DFT results

Within LDA, the (010) surface of ordered Sc$_{0.5}$Al$_{0.5}$N (No. 33) (d$_{slab}$ = 13.7 Å) is found to have a valence band maximum below the vacuum level of 4.7 eV. Experiment gives BiLi3 (Fm-3m) an ionisation energy of 3.6 eV (photoemissive threshold). The (0001) surface of BiLi$_3$ (No. 194) (d$_{slab}$ = 16.9 Å) was studied in GGA-PBE, where its valence band maximum below the vacuum level equals 3.0 eV. Within PBE+D3(BJ), the (11-20) surface of Cd3S2Se (P3m1) (8.5 Å film) is found to have a valence band maximum below the vacuum level of 5.9 eV. Measurements on Sn3N4 (Fd-3m) find an ionisation energy of 5.9 eV (film). The (0001) surface of beta-Sn3N4 (P63/m) (3.4 Å film) was studied in RPBE, where its valence band maximum below the vacuum level equals 5.8 eV.